DFT results

r²SCAN gives Ba2AuN (R3m) an average volume per atom of 28.1 A^3/atom.
HSE predicts that In2Al3P4Sb (R3m) (-1% biaxial strain in the (11-20) plane) has an ε⊥ (normal to the (112̄0) plane) of 0.663 %.
MACE-MPA-0 (machine-learned potential) predicts that rhombohedral Ba₂CaZn₃O₃S₃ (R3, rhombohedral) has an average volume per atom of 20.5 A^3/atom.
MS2 gives cubic MgZrIrCu (F4̄3m, cubic) a density of states N(E) averaged over approximately EF ± 0.2 eV of 0.642 states/eV per atom and an average electron speed at the Fermi level of 4.297 10⁵ m/s.
MACE-MPA-0 (machine-learned potential) predicts that Ag2ZnGeS4 (I-42m) has an average volume per atom of 22.2 A^3/atom.
HISS gives HfZrMoZn (P4mm) a computed electronic band gap of 0.00 eV.
HSE predicts that tetragonal SrGe₃Si (I4mm, tetragonal) has a formation energy from the elements of -0.11 eV atom⁻¹.
rSCAN predicts that tetragonal AuInSn₂ (P4/mmm, tetragonal) (remark: doubtful: it includes the strain energy of another functional's geometry) has a formation energy from the elements of 0.06 eV atom⁻¹.
GGA-PBEsol predicts that MnFe2Pt (R-3m) (remark: not the ground state) has a longitudinal sound speed in the polycrystalline material of 4.858 km s⁻¹, a transverse sound velocity vt of the polycrystalline aggregate of 2.478 km s⁻¹ and a Debye temperature derived from elastic moduli of 352.3 K.
PET-OMat-S+D3(BJ) (machine-learned potential) gives orthorhombic SBr (Aea2, orthorhombic) (external pressure of 4 GPa) a minimum optical phonon frequency ω_min at the Γ point (imaginary modes negative) of 37.89 cm-1.
LDA gives tetragonal CaPtAl₃ (I4mm, tetragonal) an average volume per atom of 18.9 A^3/atom.
GGA-PBEsol predicts that cubic ScZrAl₄ (F4̄3m, cubic) has a resistivity ρ at 300 K of 18.4 uOhm cm.
GGA-PBEsol predicts that rhombohedral Sc₃Pb₂ (R3̄m, rhombohedral) has a density of states N(E) averaged over approximately EF ± 0.2 eV of 1.280 states/eV per atom, a modulus of rigidity (Hill average) of 26.16 GPa, a VRH Young's modulus of 67.72 GPa, a second-order elastic constant C11 of 84.17 GPa, a second-order elastic constant C12 of 41.73 GPa and a second-order elastic constant C13 of 37.39 GPa.
GGA-PBEsol gives rhombohedral Sr₃As₂O₈ (R3̄m, rhombohedral) a formation energy from the elements of -2.36 eV atom⁻¹. In experiments on it, the formation enthalpy is -2.6446 eV/atom (298 K).
PET-OMat-S (machine-learned potential) predicts that La3Ni2O6 (I4/mmm) has an average volume per atom of 14.2 A^3/atom. As measured, it has a volume of 13.83 Å³/atom (298 K, diffraction).
r²SCAN predicts that tetragonal Fe₆AlGaSi₄ (I4/mmm, tetragonal) (uniaxially strained by -1.5% along [001]) has an average transverse strain of 0.384 %.
GGA-PBEsol gives WPt2 (I4/mmm) (remark: doubtful: the cell is unstable against strain in DFT) a second-order elastic constant C11 of 310.9 GPa, a second-order elastic constant C12 of 384.3 GPa, a second-order elastic constant C13 of 211.6 GPa, a second-order elastic constant C33 of 620.3 GPa and a second-order elastic constant C44 of 121.8 GPa.
GGA-PBEsol predicts that tetragonal Sc₂TiInO (P4/mmm, tetragonal) (remark: without LO-TO splitting) has a top zone-centre optical mode of 531 cm-1.
GGA-PBEsol gives trigonal Zr₂TiMo₃N₆ (P312, trigonal) an average volume per atom of 10.4 A^3/atom.
PET-OMAD-S (machine-learned potential) gives rhombohedral Ga₅Al₂P₄As₃ (R3m, rhombohedral) a B0 of 73 GPa.
Stillinger-Weber (force field) gives hexagonal ZnTe (P6₃mc, hexagonal) (external pressure of 4 GPa) a minimum optical phonon frequency ω_min at the Γ point (imaginary modes negative) of 31.42 cm-1.
r²SCAN predicts that Nb6Cr (C2/m) (-1% uniaxial strain along [100]) has a longest Nb–X distance (X = first-shell neighbor) of 3.388 Å and an average transverse strain of 0.437 %.
r²SCAN predicts that Mo3P (Pm-3n) (on the lattice of V3P) has a resistivity ρ at 300 K of 10.4 uOhm cm.
DD-RSH-CAM predicts that trigonal CsRbTeF₆ (P3, trigonal) ((0001) plane strained biaxially by -0.5%) has a computed smallest direct gap of 9.022 eV.
HSE gives rhombohedral RbKBaSnI₆ (R3, rhombohedral) a B0 of 14 GPa.
HSE gives tetragonal AlB₂N₃ (P4̄m2, tetragonal) ((001) plane strained biaxially by +0.5%) a computed electronic band gap of 3.57 eV.
AM05 predicts that tetragonal KNaCd₂Bi₂ (P4mm, tetragonal) has an average volume per atom of 31.6 A^3/atom.
LDA gives Zr2Al (I4/mcm) a density of states N(E) averaged over approximately EF ± 0.2 eV of 1.036 states/eV per atom.
PET-MAD-S 1.6 (machine-learned potential) gives trigonal W₃VSi₂C₆ (P3m1, trigonal) (external pressure of 2.5 GPa) an average volume per atom of 11.5 A^3/atom.
r²SCAN predicts that tetragonal GaSb (P4₂/mnm, tetragonal) has a density of 5.212 g/cm^3, an average nearest-neighbor distance of 2.643 Å, a cell length a of 7.496 Å, a c-axis lattice parameter of 4.343 Å and a shortest distance between gallium and a neighbouring atom of 2.643 Å. In experiments on GaSb (zincblende, F-43m), the density is 5610 kg/m³, or 5.61 g/cm³ (298 K).
SCAN gives Ba2Ca2P2O (I4/mmm) a hole conductivity effective mass (directional harmonic mean) of 0.337 m0.
PET-MAD-S 1.6 (machine-learned potential) gives Sr3Sc2O5S (P4/mmm) (+2.25% biaxial strain in the (001) plane) a total energy per atom referenced to zero strain of 11.48 meV/atom and an average in-plane stress (tensile positive) of 4.991 GPa.